Computed values

DFT-PBEsol predicts that HfNb5Pd2 in Immm, no. 71 (under biaxial strain of -2% in the (100) plane) has a volume of 16.9 A^3/atom.
optB88-vdW predicts that MoWIrCu in F222, no. 22 has a volume of 14.6 A^3/atom.
HSEsol+SOC predicts that SrGeF6 in R-3 has a volume of 17.3 A^3/atom.
MACE-MPA-0 (machine-learned potential) gives BaSrBi2O2Te3 in Cm, no. 8 a volume of 30.5 A^3/atom.
HSE12 gives Sc2GeO5 in Cmc21, no. 36 a volume of 12.0 A^3/atom. Experimentally, Sc2GeO5 (C2/c) has a volume of 12.69 Å³/atom (diffraction).
r2SCAN50 predicts that Pb2Zn3S2Se3 in R3m has a volume of 26.9 A^3/atom.
optB86b-vdW gives hcp Pt in P63/mmc a volume of 15.5 A^3/atom. In the lab, Pt (Fm-3m) shows a volume of 15.09 Å³/atom (diffraction).
optB88-vdW gives HfNb3 in P4/mmm, no. 123 a volume of 18.9 A^3/atom.
DFT (LDA) gives Sn4Se3S3 in P2/m, no. 10 a volume of 23.2 A^3/atom.
DFT (r2SCAN) predicts that Ti2CN in I41/amd, no. 141 has a volume of 9.8 A^3/atom.
DFT (r2SCAN) predicts that MoPd3 in I4/mmm has a volume of 14.8 A^3/atom.
DFT (LDA) gives orthorhombic GeS in Pnma, no. 62 (remark: doubtful: it relaxed to a cell whose proportions differ from the given one's by over 8%) a volume of 18.8 A^3/atom. Measurements on it find a volume of 20.54 Å³/atom (diffraction).
OFR2 gives Ba2CaTaO6 in C2/m, no. 12 a volume of 15.1 A^3/atom.
PBEsol+D3(BJ) predicts that Mg2Hg3Se3Te2 in R3m (-1.5% biaxial strain in the (0001) plane) has a volume of 29.1 A^3/atom.
MACE-MPA-0 (machine-learned potential) predicts that HfZrPt2Ga4 in Amm2 (at 4 GPa) has a volume of 16.5 A^3/atom.
DFT (LDA) predicts that TiNbGaC in P-3m1 has a volume of 13.4 A^3/atom.
DFT (LDA) predicts that BaMg2P2 in P-3m1, no. 164 has a volume of 24.2 A^3/atom.
DFT (r2SCAN) gives Ba5Ta4O15 in P-3m1 (+0.8% uniaxial strain along [1-100]) a volume of 14.4 A^3/atom. Experimentally, unstrained Ba5Ta4O15 (P-3m1) has a volume of 14.23 Å³/atom (diffraction).
hybrid DFT (HSE06) predicts that Al5P3AsSb in R3m, no. 160 has a volume of 22.6 A^3/atom.
SevenNet-0 (machine-learned potential) predicts that chalcopyrite CuBSe2 in I-42d has a volume of 17.3 A^3/atom.
LAK gives BaCaS2 in R-3m, no. 166 a volume of 28.5 A^3/atom.
optB86b-vdW predicts that BaNiCu2 in R-3m, no. 166 has a volume of 20.4 A^3/atom.
PET-OMat-S (machine-learned potential) predicts that CaPdGa2Sn in Fmm2, no. 42 has a volume of 21.9 A^3/atom.
DFT-PBEsol gives full-Heusler FeCo2Ga (-0.75% [111] uniaxial strain) a volume of 11.1 A^3/atom. In experiments on unstrained FeCo2Ga (Fm-3m), the volume is 11.80 Å³/atom (diffraction).
r2SCAN+SOC predicts that SnGe5Se5Te in P3m1 has a volume of 25.2 A^3/atom.
PET-OMAD-S (machine-learned potential) gives BeGeN2 in I-42d, no. 122 a volume of 9.2 A^3/atom.
PET-OMat-S (machine-learned potential) gives Sn2Si3Ge3 in Pm, no. 6 a volume of 25.2 A^3/atom.
hybrid DFT (HSE06) gives Ti2Pt2Ni2InAl in P-4m2 a volume of 14.6 A^3/atom.
HSE06+D3(BJ) predicts that MgVI4 in R-3m, no. 166 (+3.6% [11-20] uniaxial strain) has a volume of 31.9 A^3/atom.
DFT-PBEsol predicts that Ca2Ga2Al2Se3S5 in P1, no. 1 (remark: doubtful: this method may have relaxed the cell to another structure than the given one) has a volume of 23.4 A^3/atom.
hybrid DFT (HSE06) predicts that VCrIr3Mn3 in P-6m2 (-2% uniaxial strain along [11-20]) (remark: doubtful: the cells may differ in a second way, such as a distortion that only some of them made, so their differences needn't come from the stated change) has a volume of 12.4 A^3/atom.
SevenNet-l3i5 (machine-learned potential) gives Sc2Mg in Cmcm, no. 63 a volume of 23.9 A^3/atom.